Simulation summary

Task: estimate the r2SCAN result for Rh$_3$Sb$_2$S$_2$ (space group I2$_1$3, #199).
Answer: volume 18.7 Å³/atom

Q: What does r2SCAN+rVV10, at 300 K with vibrations give for orthorhombic CsPbCl3 (space group Pnma)?
A: The r2SCAN volume at 300 K including vibrational effects is 35.50 Å³/atom.
Experiment gives CsPbCl3 (Pm-3m) a volume of 35.22 Å³/atom (diffraction).

Q: What does r2SCAN give for the cobalt scandium telluride CoScTe (space group Pnma, #62)?
A: The largest site-resolved magnetic moment is 0.63 Bohr magnetons, the saturation magnetic polarisation J$_s$ is 0.00 T, the absolute value of the spin polarization at E$_F$ is 0.0 % and the E(lowest non-FM order) − E(FM) is -7.8 meV per magnetic atom.

Q: What does PBE give for RbNbN2 (space group P41212)?
A: The theoretical density is 4.21 g/cm^3, the energy above the lowest-energy combination of other phases is -165 meV per atom and the cohesive energy is 5.38 eV per atom.

Task: estimate the r2SCAN+rVV10 result for PdGeS (space group P2$_1$3, #198).
Answer: formation energy from the elements -0.49 eV per atom

Task: estimate the r2SCAN+U+rVV10 result for MnWI5 (space group Cmme).
Answer: volume 40.0 Å³/atom

Task: estimate the PBE result for the barium lutetium oxide BaLu$_2$O$_4$ (space group Cmcm, #63).
Answer: formation energy from the elements -3.21 eV per atom

Q: What does HSEsol give for NaTm2AgTe4 (space group C2/m) (remark: 4f moments left out)?
A: The net magnetization is 0.00 μ_B/atom.

Q: What does r2SCAN give for the lanthanum rhodium sulfide LaRhS$_3$ (space group Pnma, #62)?
A: The ε$_∞$ (r2SCAN) is 12.59.

Q: What does r2SCAN give for ZnS$_2$O$_7$ (zinc disulfate) (space group C2, #5)?
A: The theoretical density is 3.34 g/cm^3, the energy above the lowest-energy combination of other phases is 23 meV per atom and the cohesive energy is 4.14 eV per atom.

Task: estimate the HSE06 result for CaAlPO (space group P4/nmm, #129).
Answer: computed band gap 0.00 eV

Q: What does r2SCAN+rVV10 give for YCCl (space group P2$_1$/c, #14)?
A: The volume is 19.9 Å³/atom.